r2SCAN run on Ta2W3C2N3 (Amm2, #38), (010) plane strained biaxially by -3% finished: calculated band gap Eg = 0.0 eV
HSE06+D3(BJ) run on GeSbTe3 (R-3, #148) finished: calculated band gap Eg = 0.3 eV
HSE06 run on LuNi5 (P6/mmm, #191) finished: calculated band gap Eg = 0.0 eV
WC run on Ta2WCo5 (Pmmm, #47), under 12 GPa finished: calculated band gap Eg = 0.0 eV
HSE06 run on MnAl6Si2 (P-62m, #189) finished: calculated band gap Eg = 0.0 eV
HSE06 run on Y2GaAlN4 (C2/m, #12) finished: calculated band gap Eg = 2.1 eV
HSE06 run on MgCdHgTe3 (C2221, #20) (remark: doubtful: differences from other cells or methods may come from unequal k-meshes, smearings or other settings) finished: calculated band gap Eg = 1.4 eV
EV93 run on BaCdTiSe4 (P21/m) finished: calculated band gap Eg = 1.5 eV
HSE06 run on LaTi7O12 (Im-3, #204), with the lattice vectors of LaMn7O12 finished: calculated band gap Eg = 0.0 eV
HSE06 run on CoMoSe4 (P2/c, #13) finished: calculated band gap Eg = 0.0 eV
SOGGA11-X run on ScY6GaN8 (P3m1, #156) finished: calculated band gap Eg = 3.8 eV
LDA run on orthorhombic strontium tin oxide (Pnma, #62) finished: calculated band gap Eg = 1.8 eV [experiment: band gap = 4.1 eV]
r2SCAN run on Zr2O (P42/mnm, #136) finished: calculated band gap Eg = 0.0 eV
DD-RSH-CAM run on FrAg2CuSe2 (C2/m, #12) finished: calculated band gap Eg = 3.6 eV
HSE06 run on AmCl2 (P21/c, #14) finished: calculated band gap Eg = 2.2 eV
GW (G0W0 from r²SCAN) run on Mo2VReTe8 (Imm2, #44), (010) plane strained biaxially by -2% finished: calculated band gap Eg = 1.0 eV
PBEsol run on Fe2Ru2Pt4Ni5 (Cm, #8) finished: calculated band gap Eg = 0.0 eV
r²SCAN+rVV10 run on molybdenum(IV) selenide (MoSe2) (C2/m, #12), under 0.5 GPa finished: calculated band gap Eg = 0.0 eV [experiment: MoSe2 (2H, P63/mmc) at ambient pressure: band gap = 1.1 eV (bulk, indirect)]
LDA run on simple hexagonal elemental silicon (P6/mmm, #191) finished: calculated band gap Eg = 0.0 eV [experiment: Si (diamond, Fd-3m): band gap = 1.11 eV (298 K)]
HSE06 run on NiAu2CuIn2 (P3m1, #156) finished: calculated band gap Eg = 0.0 eV
GW (G0W0 from r²SCAN) run on HfPtSSe3 (Pm, #6) finished: calculated band gap Eg = 1.2 eV
r2SCAN run on TaNb3Co4P4 (Pm, #6), +4.5% shear deformation between [100] and [001] finished: calculated band gap Eg = 0.0 eV
GW (G0W0 from PBE) run on scheelite-type calcium molybdenum oxide finished: calculated band gap Eg = 5.6 eV [experiment: band gap = 3.87 eV (powder, optical band gap)]
GLLB-SC run on Ge2Bi2S5 (Cm, #8) finished: calculated band gap Eg = 1.3 eV
HSE06 run on TiTaRh5Pt (Pmm2, #25) finished: calculated band gap Eg = 0.0 eV
LDA run on ZnSb2O6 (C2/m), at 10 GPa finished: calculated band gap Eg = 1.0 eV [experiment: ZnSb2O6 (P42/mnm) at ambient pressure: band gap = 3.31 eV (single crystal, 295 K, UV-vis absorption edge)]
HSE06 run on YNi2Mg3 (P6/mmm, #191) finished: calculated band gap Eg = 0.0 eV
WC run on Ni2AgPb (I4/mmm, #139) finished: calculated band gap Eg = 0.0 eV
HSE06+D3(BJ) run on C16H6S6 (C2/c), at 2 GPa finished: calculated band gap Eg = 1.9 eV
SCAN run on potassium monouranate (K2UO4) (I4/mmm, #139) finished: calculated band gap Eg = 2.3 eV
PBEsol run on ordered Sn1.5Si1.5Pb (P3m1, #156), under 4 GPa finished: calculated band gap Eg = 0.0 eV
r2SCAN run on Ag3CuSe2 (R32, #155), (11-20) plane strained biaxially by -1.5% (remark: doubtful: the gap is so narrow that the bands may be crossed or inverted) finished: calculated band gap Eg = 0.1 eV